Simulation summary

- InTeCl [C2/m]: LDA (remark: doubtful: it includes the strain energy of another functional's geometry) formation enthalpy -0.8 eV/atom
- NbOBrI2 [C2/m]: r²SCAN (remark: doubtful: it includes the strain energy of another functional's geometry) formation enthalpy -1.5 eV/atom
- LaLuSb2 [P4/mmm]: r²SCAN volume 32 Å3/atom
- Pb4ZnS4Te [I4/m]: r²SCAN electron effective mass m* 0.23 m₀
- ZnWO4 [P2/c], -1% axial strain in the [001] direction: HSE06 maximum first-shell O–neighbour separation r_max 2.132 Å, average Poisson strain 0.391 %
- Mg6SnAl [P4/mmm]: HSE06 calculated bandgap energy 0.0 eV
- ordered Y3Sc0.5In0.5N4 [P2/m]: r²SCAN strong-absorption onset (α = 10 μm⁻¹) 1.796 eV, reflectance R at λ = 589 nm 28.58 %, refractive index at 589 nm 3.107, 589 nm extinction coefficient 0.731, refractive index at 193 nm 2.452, 193 nm extinction coefficient 1.403
- Ba2CdF6 [I4/mmm]: r²SCAN+D3(BJ) (remark: doubtful: it includes the strain energy of another functional's geometry) formation enthalpy -3.5 eV/atom
- CsMg3CdBi3 [Pmm2]: MACE-MPA-0 (machine-learned potential) formation enthalpy -0.3 eV/atom
- URhIn [P-62m], +1.5% (0001) biaxial strain, out-of-plane dimension fixed: MACE-MPA-0 (machine-learned potential) strain energy per atom 6.603 meV/atom, average in-plane stress (tensile positive) 3.248 GPa
- CoPt3 [Pm-3m], +1% uniaxial strain along [001]: PBEsol volume 14 Å3/atom; vs expt.: unstrained CoPt3 (Pm-3m): volume 14.06 Å³/atom (diffraction)
- Ca3LuNP2 [Immm]: r²SCAN+rVV10 harmonic mean of the directional hole effective masses 0.264 m₀
- Ga2Al4N3As3 [Cm], +2% axial strain in the [010] direction: LAK average DOS within approximately ±0.4 eV of the Fermi level 0.053 states/eV per atom
- RbNa2Bi [Pmmn]: HSE12s calculated bandgap energy 0.3 eV
- NbFeIr2 [P4/mmm]: LDA magnetic moment per atom 0.1 μ_B/atom
- ordered In0.75Al0.25Sn [Cmmm]: HSE06 calculated bandgap energy 0.0 eV
- Nb2V2Pt [Pm], Pm ordering, 52% unlike pairs: PET-MAD-S 1.6 (machine-learned potential) volume 16 Å3/atom
- YIrSi3 [I4mm]: PET-OMat-S (machine-learned potential) volume 17 Å3/atom
- Sn3HfSSe7 [Cm]: rVV10 volume 27 Å3/atom
- Ru3Pt2Ag [Cm]: PET-OMAD-S (machine-learned potential) frequency of the lowest Γ-point optical mode (negative values denote imaginary frequencies) 73.58 1/cm
- Ge3S2Te4 [P3m1]: r²SCAN+rVV10 length of lattice vector a 3.668 Å, cell parameter along the c axis 19.61 Å, crystal density 5.760 g/cm^3, mean nearest-neighbour (NN) spacing 2.656 Å, shortest Ge–X distance (X in the first shell) 2.490 Å, maximum first-shell Ge–neighbour separation r_max 2.784 Å
- Ag3BiSe4 [I-42m], biaxially strained by +2.4% in the (001) plane: vdW-DF-cx average DOS within approximately ±0.2 eV of the Fermi level 0.676 states/eV per atom, strain energy per atom 1.253 meV/atom, average in-plane stress (tensile positive) 0.288 GPa
- NbReSTe3 [P3m1]: HISS calculated bandgap energy 0.0 eV
- chalcopyrite ZnSnP2 [I-42d]: PET-MAD-S 1.6 (machine-learned potential) volume 23 Å3/atom